DFT results

Boltzmann equation in r²SCAN predicts that cadmium zinc sulfide (CdZn<sub>2</sub>S<sub>3</sub>) (No. 9) has a κ<sub>L</sub> anisotropy (max/min) at 300 K from the r²SCAN phonon BTE of 1.14, a smallest principal value of the lattice thermal conductivity tensor at 300 K from the Boltzmann transport equation with r²SCAN of 9.96 W/(m·K), a mean relative phonon linewidth at 300 K (r2SCAN) of 1.4 % and a κ<sub>l</sub>,avg (300 K, phonon BTE, r2SCAN) of 10.60 W/(m·K). Boltzmann equation in r²SCAN+rVV10 gives cadmium gallium bismuth sulfide (CdGa<sub>4</sub>Bi<sub>4</sub>S) (No. 160) (remark: without scattering by electrons; metallic, and in good metals electrons carry most of the heat; the lattice part leaves out scattering by electrons, so may be too high) a κ<sub>L</sub> anisotropy (max/min) at 300 K from the r²SCAN phonon BTE of 1.43, a smallest principal value of the lattice thermal conductivity tensor at 300 K from the Boltzmann transport equation with r²SCAN of 5.68 W/(m·K) and a κ<sub>l</sub>,avg (300 K, phonon BTE, r2SCAN) of 7.30 W/(m·K). Boltzmann equation in r²SCAN predicts that mercury zinc telluride (HgZn<sub>2</sub>Te<sub>3</sub>) (No. 9) has a κ<sub>L</sub> anisotropy (max/min) at 300 K from the r²SCAN phonon BTE of 1.31, a smallest principal value of the lattice thermal conductivity tensor at 300 K from the Boltzmann transport equation with r²SCAN of 1.46 W/(m·K), a mean relative phonon linewidth at 300 K (r2SCAN) of 2.3 % and a κ<sub>l</sub>,avg (300 K, phonon BTE, r2SCAN) of 1.74 W/(m·K). Boltzmann equation in r²SCAN predicts that Sr2MnSbO6 (I4/m) (remark: without scattering by spins) has a κ<sub>L</sub> anisotropy (max/min) at 300 K from the r²SCAN phonon BTE of 1.22, a smallest principal value of the lattice thermal conductivity tensor at 300 K from the Boltzmann transport equation with r²SCAN of 3.84 W/(m·K) and an avg. lattice thermal conductivity (LTC) at 300 K with the r2SCAN meta-GGA of 4.4 W/(m·K). Boltzmann equation in r²SCAN gives CrGeO<sub>4</sub> (No. 109) (remark: without scattering by electrons or spins) a κ<sub>L</sub> anisotropy (max/min) at 300 K from the r²SCAN phonon BTE of 1.30, a smallest principal value of the lattice thermal conductivity tensor at 300 K from the Boltzmann transport equation with r²SCAN of 24.70 W/(m·K) and an avg. lattice thermal conductivity (LTC) at 300 K with the r2SCAN meta-GGA of 27.2 W/(m·K). Boltzmann equation in r²SCAN+rVV10 predicts that Ac2SnTe (I41/amd) (remark: without scattering by electrons; metallic, and in good metals electrons carry most of the heat; the lattice part leaves out scattering by electrons, so may be too high) has a κ<sub>L</sub> anisotropy (max/min) at 300 K from the r²SCAN phonon BTE of 1.47, a smallest principal value of the lattice thermal conductivity tensor at 300 K from the Boltzmann transport equation with r²SCAN of 8.38 W/(m·K) and a κ<sub>l</sub>,avg (300 K, phonon BTE, r2SCAN) of 11.01 W/(m·K). Boltzmann equation in r²SCAN+rVV10 gives Gd2Ni2Cl (P-6m2) (remark: without scattering by electrons or spins; metallic, and in good metals electrons carry most of the heat; the lattice part leaves out scattering by electrons, so may be too high) a κ<sub>L</sub> anisotropy (max/min) at 300 K from the r²SCAN phonon BTE of 2.70, a smallest principal value of the lattice thermal conductivity tensor at 300 K from the Boltzmann transport equation with r²SCAN of 0.70 W/(m·K) and a κ<sub>l</sub>,avg (300 K, phonon BTE, r2SCAN) of 1.49 W/(m·K). Boltzmann equation in r²SCAN+rVV10 predicts that magnesium mercury telluride (Mg<sub>2</sub>HgTe<sub>3</sub>) (No. 9) has a κ<sub>L</sub> anisotropy (max/min) at 300 K from the r²SCAN phonon BTE of 1.21, a smallest principal value of the lattice thermal conductivity tensor at 300 K from the Boltzmann transport equation with r²SCAN of 1.06 W/(m·K), a r2SCAN BTE mode-averaged phonon linewidth normalized by frequency at 300 K of 2.86 % and an average lattice thermal conductivity at 300 K (r2SCAN+rVV10) of 1.18 W/(m·K). Boltzmann equation in r²SCAN predicts that GdNbO4 (C2/c) (remark: without scattering by spins) has a κ<sub>L</sub> anisotropy (max/min) at 300 K from the r²SCAN phonon BTE of 1.34, a smallest principal value of the lattice thermal conductivity tensor at 300 K from the Boltzmann transport equation with r²SCAN of 3.85 W/(m·K) and a κ<sub>l</sub>,avg (300 K, phonon BTE, r2SCAN) of 4.63 W/(m·K). In experiments on SnS2 (P-3m1), the thermal conductivity is 3.45 W/(m K) (nanostructure, 16 nm, in the basal plane, 295 K, microfabricated thermoelectric measurement platform). Boltzmann equation in r²SCAN predicts that SnS2 (Fd-3m) has a κ<sub>L</sub> anisotropy (max/min) at 300 K from the r²SCAN phonon BTE of 1.00, a smallest principal value of the lattice thermal conductivity tensor at 300 K from the Boltzmann transport equation with r²SCAN of 6.50 W/(m·K), a mean relative phonon linewidth at 300 K (r2SCAN) of 1.9 % and a κ<sub>l</sub>,avg (300 K, phonon BTE, r2SCAN) of 6.50 W/(m·K). Boltzmann equation in r²SCAN+rVV10 gives ErAsSe (No. 62) (remark: without scattering by electrons; metallic, and in good metals electrons carry most of the heat; the lattice part leaves out scattering by electrons, so may be too high) a κ<sub>L</sub> anisotropy (max/min) at 300 K from the r²SCAN phonon BTE of 3.09, a smallest principal value of the lattice thermal conductivity tensor at 300 K from the Boltzmann transport equation with r²SCAN of 2.81 W/(m·K) and an average lattice thermal conductivity at 300 K (r2SCAN+rVV10) of 6.44 W/(m·K). Boltzmann equation in r²SCAN+rVV10 gives BeSnSb2 (I-42d) a κ<sub>L</sub> anisotropy (max/min) at 300 K from the r²SCAN phonon BTE of 1.14, a smallest principal value of the lattice thermal conductivity tensor at 300 K from the Boltzmann transport equation with r²SCAN of 18.41 W/(m·K), a mean phonon Γ/ω (r2SCAN+vdW, 300 K) of 0.4 % and a κ<sub>l</sub>,avg (300 K, phonon BTE, r2SCAN) of 20.17 W/(m·K). Boltzmann equation in r²SCAN predicts that Gd4AsSe3 (I4/mmm) (remark: without scattering by electrons or spins; metallic, and in good metals electrons carry most of the heat; the lattice part leaves out scattering by electrons, so may be too high) has a κ<sub>L</sub> anisotropy (max/min) at 300 K from the r²SCAN phonon BTE of 1.25, a lowest directional κ<sub>L</sub> at 300 K (r2SCAN) of 25.21 W/(m·K) and a κ<sub>l</sub>,avg (300 K, phonon BTE, r2SCAN) of 29.37 W/(m·K). Boltzmann equation in r²SCAN predicts that magnesium zinc sulfide (Mg<sub>2</sub>ZnS<sub>3</sub>) (No. 9) has a κ<sub>L</sub> anisotropy (max/min) at 300 K from the r²SCAN phonon BTE of 1.20, a smallest principal value of the lattice thermal conductivity tensor at 300 K from the Boltzmann transport equation with r²SCAN of 11.64 W/(m·K), a mean relative phonon linewidth at 300 K (r2SCAN) of 0.9 % and a κ<sub>l</sub>,avg (300 K, phonon BTE, r2SCAN) of 12.82 W/(m·K). Boltzmann equation in r²SCAN gives YMn2O5 (Pbam) (remark: without scattering by spins) a κ<sub>L</sub> anisotropy (max/min) at 300 K from the r²SCAN phonon BTE of 1.71, a smallest principal value of the lattice thermal conductivity tensor at 300 K from the Boltzmann transport equation with r²SCAN of 8.56 W/(m·K), a κ<sub>l</sub>,avg (300 K, phonon BTE, r2SCAN) of 11.74 W/(m·K) and a direction-averaged κ<sub>L</sub> (r2SCAN, 300 K, 20 nm grains) of 3.77 W/(m·K). Boltzmann equation in r²SCAN predicts that phenacite (beryllium orthosilicate) has a κ<sub>L</sub> anisotropy (max/min) at 300 K from the r²SCAN phonon BTE of 1.60, a smallest principal value of the lattice thermal conductivity tensor at 300 K from the Boltzmann transport equation with r²SCAN of 50.13 W/(m·K), a mean relative phonon linewidth at 300 K (r2SCAN) of 0.3 % and a κ<sub>l</sub>,avg (300 K, phonon BTE, r2SCAN) of 60.24 W/(m·K). Boltzmann equation in r²SCAN+rVV10 gives magnesium beryllium telluride (MgBe<sub>2</sub>Te<sub>3</sub>) (No. 9) a κ<sub>L</sub> anisotropy (max/min) at 300 K from the r²SCAN phonon BTE of 1.09, a smallest principal value of the lattice thermal conductivity tensor at 300 K from the Boltzmann transport equation with r²SCAN of 14.66 W/(m·K), a mean phonon Γ/ω (r2SCAN+vdW, 300 K) of 0.5 % and a κ<sub>l</sub>,avg (300 K, phonon BTE, r2SCAN) of 15.46 W/(m·K). Boltzmann equation in r²SCAN+rVV10 predicts that Mo2O3 (R-3c) (remark: without scattering by electrons) has a κ<sub>L</sub> anisotropy (max/min) at 300 K from the r²SCAN phonon BTE of 1.42, a smallest principal value of the lattice thermal conductivity tensor at 300 K from the Boltzmann transport equation with r²SCAN of 36.64 W/(m·K), a κ<sub>l</sub>,avg (300 K, phonon BTE, r2SCAN) of 41.76 W/(m·K) and an average lattice thermal conductivity at 300 K for a grain size of 20 nm (r2SCAN+rVV10) of 10.64 W/(m·K). Boltzmann equation in r²SCAN predicts that aluminate sodalite Ca<sub>4</sub>Al<sub>6</sub>O<sub>12</sub>Te has a κ<sub>L</sub> anisotropy (max/min) at 300 K from the r²SCAN phonon BTE of 1.00, a smallest principal value of the lattice thermal conductivity tensor at 300 K from the Boltzmann transport equation with r²SCAN of 2.50 W/(m·K), a mean relative phonon linewidth at 300 K (r2SCAN) of 3.1 % and a κ<sub>l</sub>,avg (300 K, phonon BTE, r2SCAN) of 2.50 W/(m·K). In the lab, Cu2ZnSnSe4 (I-4) shows a thermal conductivity of 3.2 W/(m K). Boltzmann equation in r²SCAN gives kesterite-type copper zinc tin selenide (remark: without scattering by electrons) a κ<sub>L</sub> anisotropy (max/min) at 300 K from the r²SCAN phonon BTE of 1.06, a smallest principal value of the lattice thermal conductivity tensor at 300 K from the Boltzmann transport equation with r²SCAN of 7.03 W/(m·K) and an avg. lattice thermal conductivity (LTC) at 300 K with the r2SCAN meta-GGA of 7.17 W/(m·K). Boltzmann equation in r²SCAN gives magnesium manganese telluride (MgMnTe<sub>2</sub>) (No. 115) (remark: without scattering by spins) a κ<sub>L</sub> anisotropy (max/min) at 300 K from the r²SCAN phonon BTE of 1.08, a smallest principal value of the lattice thermal conductivity tensor at 300 K from the Boltzmann transport equation with r²SCAN of 12.20 W/(m·K) and a κ<sub>l</sub>,avg (300 K, phonon BTE, r2SCAN) of 12.51 W/(m·K). Boltzmann equation in r²SCAN gives copper iron tin telluride (Cu<sub>2</sub>FeSnTe<sub>4</sub>) (No. 121) (remark: without scattering by electrons or spins) a κ<sub>L</sub> anisotropy (max/min) at 300 K from the r²SCAN phonon BTE of 1.09, a smallest principal value of the lattice thermal conductivity tensor at 300 K from the Boltzmann transport equation with r²SCAN of 9.28 W/(m·K) and a κ<sub>l</sub>,avg (300 K, phonon BTE, r2SCAN) of 9.83 W/(m·K). Boltzmann equation in r²SCAN predicts that cadmium manganese telluride (Cd<sub>4</sub>MnTe<sub>5</sub>) (No. 82) (remark: without scattering by spins) has a κ<sub>L</sub> anisotropy (max/min) at 300 K from the r²SCAN phonon BTE of 1.06, a smallest principal value of the lattice thermal conductivity tensor at 300 K from the Boltzmann transport equation with r²SCAN of 4.73 W/(m·K) and an avg. lattice thermal conductivity (LTC) at 300 K with the r2SCAN meta-GGA of 4.94 W/(m·K). Boltzmann equation in r²SCAN+rVV10 gives LaGaGeH (No. 156) (remark: without scattering by electrons; metallic, and in good metals electrons carry most of the heat; the lattice part leaves out scattering by electrons, so may be too high) a κ<sub>L</sub> anisotropy (max/min) at 300 K from the r²SCAN phonon BTE of 1.61, a smallest principal value of the lattice thermal conductivity tensor at 300 K from the Boltzmann transport equation with r²SCAN of 2.12 W/(m·K), a κ<sub>l</sub>,avg (300 K, phonon BTE, r2SCAN) of 2.98 W/(m·K) and an average lattice thermal conductivity at 300 K for a grain size of 20 nm (r2SCAN+rVV10) of 1.85 W/(m·K). Boltzmann equation in r²SCAN gives Hf3PdC (Cmcm) (remark: without scattering by electrons; metallic, and in good metals electrons carry most of the heat; the lattice part leaves out scattering by electrons, so may be too high) a κ<sub>L</sub> anisotropy (max/min) at 300 K from the r²SCAN phonon BTE of 2.18, a smallest principal value of the lattice thermal conductivity tensor at 300 K from the Boltzmann transport equation with r²SCAN of 4.72 W/(m·K) and a κ<sub>l</sub>,avg (300 K, phonon BTE, r2SCAN) of 7.61 W/(m·K). Measurements on GdVO4 (I41/amd) find a thermal conductivity of 9.5 W/(m K) (single crystal, along c, undoped, approximate literature average). Boltzmann equation in r²SCAN predicts that GdVO4 (I41/amd) (remark: without scattering by spins) has a κ<sub>L</sub> anisotropy (max/min) at 300 K from the r²SCAN phonon BTE of 1.24, a smallest principal value of the lattice thermal conductivity tensor at 300 K from the Boltzmann transport equation with r²SCAN of 7.51 W/(m·K) and a κ<sub>l</sub>,avg (300 K, phonon BTE, r2SCAN) of 8.11 W/(m·K). Boltzmann equation in r²SCAN gives lutetium molybdenum oxide (LuMoO<sub>4</sub>) (No. 15) (remark: without scattering by spins) a κ<sub>L</sub> anisotropy (max/min) at 300 K from the r²SCAN phonon BTE of 1.27, a smallest principal value of the lattice thermal conductivity tensor at 300 K from the Boltzmann transport equation with r²SCAN of 4.57 W/(m·K) and an avg. lattice thermal conductivity (LTC) at 300 K with the r2SCAN meta-GGA of 5.24 W/(m·K). Boltzmann equation in r²SCAN+rVV10 predicts that ordered Hg<sub>0.5</sub>Zn<sub>0.5</sub>SiAs<sub>2</sub> (No. 82) has a κ<sub>L</sub> anisotropy (max/min) at 300 K from the r²SCAN phonon BTE of 1.27, a smallest principal value of the lattice thermal conductivity tensor at 300 K from the Boltzmann transport equation with r²SCAN of 4.02 W/(m·K), a mean phonon Γ/ω (r2SCAN+vdW, 300 K) of 1.1 % and a κ<sub>l</sub>,avg (300 K, phonon BTE, r2SCAN) of 4.74 W/(m·K). Boltzmann equation in r²SCAN predicts that CaAs<sub>2</sub>P (No. 2) (remark: without scattering by electrons) has a κ<sub>L</sub> anisotropy (max/min) at 300 K from the r²SCAN phonon BTE of 1.81, a smallest principal value of the lattice thermal conductivity tensor at 300 K from the Boltzmann transport equation with r²SCAN of 2.42 W/(m·K) and an avg. lattice thermal conductivity (LTC) at 300 K with the r2SCAN meta-GGA of 3.28 W/(m·K). Boltzmann equation in r²SCAN predicts that copper mercury indium telluride (CuHgInTe<sub>3</sub>) (No. 8) (remark: without scattering by electrons) has a κ<sub>L</sub> anisotropy (max/min) at 300 K from the r²SCAN phonon BTE of 1.41, a smallest principal value of the lattice thermal conductivity tensor at 300 K from the Boltzmann transport equation with r²SCAN of 1.38 W/(m·K) and an avg. lattice thermal conductivity (LTC) at 300 K with the r2SCAN meta-GGA of 1.66 W/(m·K). Boltzmann equation in r²SCAN predicts that ordered GaSb<sub>0.125</sub>As<sub>0.875</sub> (No. 216) has a κ<sub>L</sub> anisotropy (max/min) at 300 K from the r²SCAN phonon BTE of 1.00, a smallest principal value of the lattice thermal conductivity tensor at 300 K from the Boltzmann transport equation with r²SCAN of 27.86 W/(m·K), a r2SCAN BTE mode-averaged phonon linewidth normalized by frequency at 300 K of 0.50 % and a κ<sub>l</sub>,avg (300 K, phonon BTE, r2SCAN) of 27.86 W/(m·K). Boltzmann equation in r²SCAN gives scandium copper sulfide (Sc<sub>2</sub>CuS) (No. 63) (remark: without scattering by electrons; metallic, and in good metals electrons carry most of the heat; the lattice part leaves out scattering by electrons, so may be too high) a κ<sub>L</sub> anisotropy (max/min) at 300 K from the r²SCAN phonon BTE of 3.13, a smallest principal value of the lattice thermal conductivity tensor at 300 K from the Boltzmann transport equation with r²SCAN of 3.35 W/(m·K) and a κ<sub>l</sub>,avg (300 K, phonon BTE, r2SCAN) of 7.55 W/(m·K).